Simulation summary

| formula | symmetry | system | measured | functional | remark | result |
|---|---|---|---|---|---|---|
| O15P4SiY2 | No. 18 | p-type conduction | - | r²SCAN+SOC | - | thermoelectric power at 900 K and a carrier density of 1e+18 cm⁻³ 792 μV/K; thermoelectric power at 900 K and a carrier density of 1e+19 cm⁻³ 594 μV/K; thermoelectric power at 900 K and a carrier density of 1e+20 cm⁻³ 396 μV/K; thermoelectric power at 900 K and a carrier density of 1e+21 cm⁻³ 201 μV/K |
| C10H8MnO6 | No. 15 | - | - | r²SCAN+rVV10 and HSE06 | - | ion-clamped dielectric constant 2.78; ionic dielectric constant 1.37; real part of the refractive index 1.67; n_max − n_min 0.274; below-gap reflectance 0.063; optical polarizability 22.4 Å³ per formula unit |
| Rh2Se4Zn | No. 227 | - | - | HSE06+SOC | - | intrinsic carrier concentration n_i at T = 600 K 3.7e+15 cm⁻³; intrinsic carrier concentration n_i at T = 900 K 2.9e+17 cm⁻³ |
| AgGaSTe | No. 9 | - | - | r²SCAN+SOC | The undoped crystal's own electrons and holes change the coefficient by 10 μV/K or more up to 10¹⁸ per cm³ at 900 K, and the second set's often at heavier doping and lower temperature too. Those values hang on the gap, and on giving electrons and holes the same relaxation time. r2SCAN usually makes a gap too narrow. HSE06 gives these bands a gap of 1.58 eV | intrinsic carrier concentration n_i at T = 600 K 4.2e+14 cm⁻³; intrinsic carrier concentration n_i at T = 900 K 3.4e+16 cm⁻³ |
| GeO8Ti3 | No. 21 | - | - | DFT-r2SCAN | signs depend on the cell's orientation | second harmonic generation (SHG) coefficient d14 6.76 pm/V |
| F12FeTa2 | No. 2 | - | - | r²SCAN+U+rVV10 | - | atomic volume 13.3 Å³/atom |
| AuCr2Se4 | No. 227 | evaluated at temperature T = 300 K | - | DFT-r2SCAN | - | frequency ω at which the normalized cumulative κ_L reaches 50% 26 cm-1; frequency ω at which the normalized cumulative κ_L reaches 90% 104 cm-1 |
| In2MgO6Sn | No. 146 | CB electrons | - | HSE06+SOC | - | thermoelectric power at 600 K and a carrier density of 1e+18 cm⁻³ -409 μV/K; thermoelectric power at 600 K and a carrier density of 1e+19 cm⁻³ -218 μV/K; thermoelectric power at 600 K and a carrier density of 1e+20 cm⁻³ -73 μV/K |
| AlCNSi | No. 156 | evaluated at temperature T = 300 K | - | DFT-r2SCAN | - | frequency ω at which the normalized cumulative κ_L reaches 50% 158 cm-1; frequency ω at which the normalized cumulative κ_L reaches 90% 350 cm-1 |
| CaO6Sn2Sr | No. 31 | - | - | DFT-r2SCAN | - | elastic stiffness constant C44 86.5 GPa; elastic stiffness constant C55 83.1 GPa; elastic stiffness constant C66 95.9 GPa |
| Li8Pb3 | No. 166 | - | - | PBEsol+SOC | - | highest phonon energy ħω_max 45 meV |
| FTi | No. 166 | - | - | r²SCAN+rVV10 | - | enthalpy of formation -2.52 eV per atom |
| Al2CNb3 | No. 213 | C 1s photoelectron line | - | DFT-HSE06 | - | binding energy below the Fermi energy 282.06 eV |
| ZnAlON | Pmc21 | electrons | - | r²SCAN+SOC | - | highest power factor normalised by the relaxation time at room temperature 2.2 ×10¹⁰ W/(m K² s); highest power factor normalised by the relaxation time at 600 K 6.0 ×10¹⁰ W/(m K² s); highest power factor normalised by the relaxation time at 900 K 11 ×10¹⁰ W/(m K² s) |
| As4Ca3Cu2Mg2 | No. 164 | evaluated at temperature T = 300 K | - | DFT-r2SCAN | - | force from third-order IFCs as % of that from second-order IFCs at classical thermal displacements 20; % of heat-carrying phonon scattering from 4ph processes 7; 100 × κ_C/(κ_P + κ_C) 4 |
| O9Ti4V2 | No. 9 | - | - | r²SCAN+U | - | high-frequency edge of the phonon DOS 678 cm-1; highest LO phonon frequency at Γ 677 cm-1; ⟨ω_ph⟩ 370 cm-1; T_D derived from the average phonon frequency 710 K; largest gap in the vibrational density of states (VDOS) 0 cm-1; ZPVE 68.8 meV atom⁻¹ |
| BiLaO4 | No. 14 | - | - | r²SCAN+SOC | The undoped crystal's own electrons and holes change the coefficient by 10 μV/K or more up to 10¹⁸ per cm³ at 900 K, and the second set's often at heavier doping and lower temperature too. Those values hang on the gap, and on giving electrons and holes the same relaxation time. r2SCAN usually makes a gap too narrow. HSE06 gives these bands a gap of 2.23 eV | thermopower of the undoped material at 900 K assuming DOS-proportional scattering -743 μV/K |
| Cu2HgSnTe2S2 | Fmm2 | at 300 K | - | r²SCAN+rVV10 | - | 50% thermal conductivity accumulation frequency at 100 nm grain size 41 cm-1; 90% thermal conductivity accumulation frequency at 100 nm grain size 97 cm-1 |
| AlGaTe4Zn | No. 82 | evaluated at temperature T = 300 K | - | r²SCAN+rVV10 | - | κ_lat 5.6 W m-1 K-1; κ_L (isotopically pure) 5.7 W m-1 K-1; lattice thermal conductivity at a grain size of 100 nm 3.0 W m-1 K-1; lattice thermal diffusivity 4.3 mm²/s; heat capacity at constant volume (C_v) 1.30 MJ/(m³ K); heat-capacity-weighted anharmonic phonon linewidth as a percentage of frequency 0.79 |
| F6InY | No. 225 | CB electrons | - | HSE06+SOC | - | thermoelectric power at 600 K and a carrier density of 1e+18 cm⁻³ -528 μV/K; thermoelectric power at 600 K and a carrier density of 1e+19 cm⁻³ -331 μV/K; thermoelectric power at 600 K and a carrier density of 1e+20 cm⁻³ -150 μV/K; thermoelectric power at 600 K and a carrier density of 1e+21 cm⁻³ -41 μV/K |
| CdCu2GeSe3Te | No. 8 | - | - | r²SCAN+SOC | The undoped crystal's own electrons and holes change the coefficient by 10 μV/K or more up to 10¹⁸ per cm³ at 300 K, up to 10¹⁹ at 600 K and up to 10²⁰ at 900 K, and the second set's often at heavier doping and lower temperature too. Those values, of which some even have their sign reversed, hang on the gap, and on giving electrons and holes the same relaxation time. r2SCAN usually makes a gap too narrow. HSE06 gives these bands a gap of 0.72 eV | intrinsic carrier concentration n_i at room temperature 2.1e+17 cm⁻³; intrinsic carrier concentration n_i at T = 600 K 2.5e+18 cm⁻³; intrinsic carrier concentration n_i at T = 900 K 1.1e+19 cm⁻³ |
| CaZrN2 | R-3m | - | - | DFT-r2SCAN | - | 1D u_rms(Ca) at 298 K 0.065 Å; 1D u_rms(Zr) at 298 K 0.060 Å; 1D u_rms(N) at 298 K 0.066 Å |
| ordered inverse spinel Ga2MgO4 | No. 91 | - | Ga2MgO4 (alloy, Fd-3m): highest zone-centre phonon 752.2 cm⁻¹ (Raman) | DFT-r2SCAN | without LO-TO splitting | highest optical phonon frequency at Γ 736 cm-1 |
| Bi2ClErO4 | No. 123 | CB electrons | - | r²SCAN+SOC | - | thermoelectric power at 600 K and a carrier density of 1e+18 cm⁻³ -437 μV/K; thermoelectric power at 600 K and a carrier density of 1e+19 cm⁻³ -245 μV/K; thermoelectric power at 600 K and a carrier density of 1e+20 cm⁻³ -89 μV/K |